Calculated properties

Mg4ZnS3Se2 (R3m) by PBEsol → lowest optical phonon at the zone centre (negative if imaginary) 34.19 cm⁻¹, mean electronic relative permittivity 4.832, long-wavelength refractive index (mean over directions) 2.198, birefringence (extraordinary less ordinary index) -0.052
O (Cmcm) by PBE0 → computed band gap 2.7 eV
tetragonal Ta-Nb-W-Cu compound TaNbWCu (P4mm) by SevenNet-0 (machine-learned potential) → bulk modulus 186 GPa
L21 MnCo2Ge, external pressure of 7.5 GPa by HISS → computed band gap 0.0 eV [measured: MnCo2Ge (L21 Heusler, Fm-3m) at ambient pressure: band gap 0 eV (metallic, no gap)]
hafnon (hafnium orthosilicate), external pressure of 10 GPa by r2SCAN → lattice constant a 6.464 Å, lattice constant c 5.909 Å, density 7.279 g/cm³, mean distance to the nearest neighbour 1.685 Å, shortest distance from O to its first shell of neighbours 1.608 Å, longest distance from O to its first shell of neighbours 1.608 Å [measured: HfSiO4 (tetragonal, I41/amd) at ambient pressure: density 7 g/cm³ (298 K); HfSiO4 (zircon, I41/amd) at ambient pressure: a = 6.569, c = 5.967 Å]
L12 TiCo3 (Pm-3m), biaxially strained by +1.5% in the (001) plane by r2SCAN (remark: doubtful; without LO-TO splitting) → highest zone-center phonon 302 cm-1
Ba2HoSbO6 (Fm-3m) by HSE06 (remark: not the ground state) → magnetic moment 0.4 μB/atom
Cu2Ga2Se2TeS (C2) by HSE06 → mean distance from Te to its 4 nearest neighbours 2.591 Å, mean distance from S to its 4 nearest neighbours 2.316 Å